Calculated properties

[r2SCAN] pyrite-type CoTe2: density of states within about 0.4 eV of the Fermi level = 0.678 states/eV per atom
[r2SCAN0] In2Ga2AsP3 (space group R3m): calculated smallest direct gap = 1.630 eV
[HSE06] Co3 Ni2 Ru1 (space group P3m1): calculated band gap = 0.00 eV
[DD-PBE0] Ag1 Ga1 O8 Se2 (space group C2/m): calculated band gap = 4.45 eV
[RPA@r2SCAN] Al1 Mo1 W1 (space group I4mm): energy of formation = -0.05 eV per atom
[MACE-MPA-0 (machine-learned potential)] Br1 Ca1 Cl1 O2 Sr2 (space group I4mm): shear modulus (Hill average) = 23.63 GPa, Young's modulus (Hill average) = 61.17 GPa, elastic constant C11 = 116.2 GPa, elastic constant C12 = 43.91 GPa, elastic constant C13 = 18.00 GPa, elastic constant C33 = 73.81 GPa
[PBEsol] Ga2 Mg1 Te4 (space group P-42m): volume = 31.4 Å³ per atom
[PBEsol] O1 Zn1 (space group P6_3mc), ε_biax = +1% in the (11-20) plane: lowest optical phonon at the zone centre (negative if imaginary) = 29.80 cm⁻¹
[PBEsol] VNi5 (space group C2/m), +1.5% uniaxial strain along [001]: lowest optical phonon at the zone centre (negative if imaginary) = 183.0 cm⁻¹
[r2SCAN] Ge1 Mg2 O4 (space group Fddd): energy of formation = -2.44 eV per atom
[HSE06] Al1 Ir2 Nb1 Sr1 (space group I-4m2): density of states within about 0.2 eV of the Fermi level = 0.716 states/eV per atom
[PET-MAD-S 1.6 (machine-learned potential)] Ga4 Mg1 Sr1 (space group P6/mmm): elastic constant C44 = 27.00 GPa, Poisson's ratio (Hill average) = 0.336, longitudinal speed of sound in a polycrystal = 3.881 km/s, transverse speed of sound in a polycrystal = 1.929 km/s, elastic Debye temperature = 231.9 K
[PBEsol] Co3 Ti1 (space group R-3m): volume = 11.0 Å³ per atom [lab value: Co3 Ti1 (Pm-3m): volume 11.38 Å³/atom (diffraction)]
[LDA] Hg1 S2 Se2 Zn3 (space group Pmm2): mean electron mass = 0.08 electron masses
[r2SCAN] Au2 Cs2 Te4 Th1 (space group C2/m): calculated smallest direct gap = 1.220 eV
[r2SCAN] Fe2GaV (space group Fm-3m), -0.75% biaxial strain in the (001) plane (remark: without LO-TO splitting): top optical phonon = 324 cm⁻¹
[LDA] Al1 As2 B1 (space group P-4m2) (remark: without LO-TO splitting): top optical phonon = 629 cm⁻¹
[LDA] Ge2 Si4 W3 (space group C222) (remark: doubtful: it includes the strain energy of another functional's geometry): energy of formation = -0.20 eV per atom
[r2SCAN] Mg1 O2 Zn1 (space group P6_3mc), 6 GPa: change in volume = -3.845 %
[MACE-MPA-0 (machine-learned potential)] Ag3GeS4 (space group I-42m): lowest optical phonon at the zone centre (negative if imaginary) = 40.13 cm⁻¹
[DD-r2SCANH+SOC] Co2 Nb1 Si2 Ta1 (space group P-4m2), +1.5% biaxial strain parallel to (001), zero out-of-plane strain (remark: doubtful: the step to a band edge, which was taken from another method's bands, may not hold here): calculated band gap = 1.32 eV
[TASK] C1 O3 Sr1 (space group C2/m), using the BaCO3 cell parameters: calculated band gap = 6.40 eV
[r2SCAN] Al2 As3 Ga1 (space group I-4m2), ε_biax = +1.2% in the (110) plane: energy relative to the unstrained cell = 2.398 meV/atom, mean in-plane stress, positive in tension = 1.411 GPa
[r2SCAN] Au1 Se2 Y1 (space group R-3m): energy of formation = -1.33 eV per atom